According to r2SCAN+rVV10, BaCaZr2O6 (space group Cmmm) has a formation energy per atom of -3.6 eV per atom.

According to PBEsol, the Fe-Co-Pd compound Fe<sub>2</sub>Co<sub>3</sub>Pd<sub>3</sub> (space group P4mm, no. 99) has a theoretical bandgap energy of 0.0 eV.

At the LAK level, NaFeO2 (space group C2/m) (-1.5% biaxial strain in the (001) plane) shows a largest single-site spin moment (m<sub>max</sub>) of 4.122 μ_B. In experiments on unstrained NaFeO2 (β, Pna21), the ordered moment is 4.2 μB (for Fe, 290 K).

According to PBE, Ti<sub>3</sub>Pt<sub>2</sub>NiGe<sub>3</sub> (titanium platinum nickel germanide) (space group I-4m2, no. 119) has a cell volume per atom of 17 Å3/atom.

According to PBE, Zr3N2O3 (space group Cmc21) (-2.25% biaxial strain in the (001) plane) has a cell volume per atom of 14 Å3/atom.

According to RPBE, willemite-II trisilicon tetranitride (remark: doubtful: it includes the strain energy of another functional's geometry) has a formation energy per atom of -0.9 eV per atom. Experimentally, Si3N4 (phase not stated) has a formation enthalpy of -787.8 kJ/mol (298.15 K).

According to r2SCAN, an ultrathin sheet of bismuth sulphide (remark: doubtful: two programs disagree under PBEsol) has a direction-averaged hole mass m<sub>h</sub> (harmonic mean) of 1.344 m_e.

At the PBE level, monoclinic Ni<sub>4</sub>B<sub>3</sub> (+2% biaxial strain in the (100) plane) shows a cell volume per atom of 9 Å3/atom. Experimentally, unstrained Ni4B3 (C2/c) has a volume of 8.52 Å³/atom (diffraction).

At the PBEsol level, the Ti-Ag-Ir compound TiAgIr<sub>2</sub> (space group P4/mmm, no. 123) shows a cell volume per atom of 15 Å3/atom.

At the PBEsol level, an ultrathin sheet of ordered Sb<sub>2</sub>Se<sub>1.5</sub>Te<sub>1.5</sub> (+2.25% uniaxial strain along a shortest lattice vector) shows an electron affinity χ of 4.9 eV.

At the PBEsol level, the Co-Ni-Cu compound Co<sub>3</sub>NiCu<sub>4</sub> (space group C2, no. 5) (+1% biaxial strain in the (100) plane, other dimensions held) shows a mean nearest-neighbour (NN) spacing of 2.473 Å, a shortest Ni–neighbor distance in the first coordination shell of 2.460 Å and a maximum first-shell bond length around nickel of 2.530 Å.

At the PBE level, ordered RuGe<sub>0.5</sub>Si<sub>0.5</sub> (space group P4/mmm, no. 123) shows a density of electronic states g(E) within roughly 0.2 eV on either side of the Fermi level of 0.171 states/eV per atom.

According to PBEsol, Sc2InGaO6 (space group R3) (-2.4% uniaxial strain along [11-20]) has an E<sub>strained</sub> − E<sub>unstrained</sub> of 4.449 meV/atom and a tension-positive uniaxial stress of -4.906 GPa.

At the PBE level, Ni3Si (space group Pm-3m) (+3.6% biaxial strain in the (111) plane) (remark: doubtful) shows a density of electronic states g(E) within roughly 0.2 eV on either side of the Fermi level of 0.491 states/eV per atom.

At the MACE-MPA-0 (machine-learned potential) level, RuCo3Ge2Si2 (space group Cm) (-1% biaxial strain in the (001) plane) shows an E<sub>strained</sub> − E<sub>unstrained</sub> of 2.035 meV/atom and an average in-plane stress (tensile positive) of -2.410 GPa.

At the LDA level, AgYSTe (space group R3m) (remark: doubtful: it includes the strain energy of another functional's geometry) shows a formation energy per atom of -1.1 eV per atom.